DFT results

Q: What does revPBE+D3 give for Ni₂ZrSn (Fm3̄m, #225)?
A: The cell parameter a is 6.211 Å.
As measured, it has a = 6.276 Å (diffraction).

Q: What does DFT-LDA give for sapphire (aluminum oxide)?
A: The cell parameter a is 4.729 Å and the c-axis length is 12.892 Å.
As measured, Al2O3 (R-3c) has a = 4.76, c = 12.95 Å (α).

Task: estimate the GGA-PBE result for Fe₂Ge₃ (P4̄c2, #116).
Answer: cell parameter a 5.540 Å and c-axis length 8.983 Å
As measured, Fe2Ge3 (P-4c2) has a = 5.585, c = 8.94 Å.

Q: What does r2SCANh give for barium zinc oxysulfide (Cmcm, #63)?
A: The cell parameter a is 3.954 Å, the length of lattice vector b is 12.882 Å and the c-axis length is 6.117 Å.
In the lab, it shows a = 3.962, b = 12.854, c = 6.117 Å (240 K, diffraction, on the paper's own axes).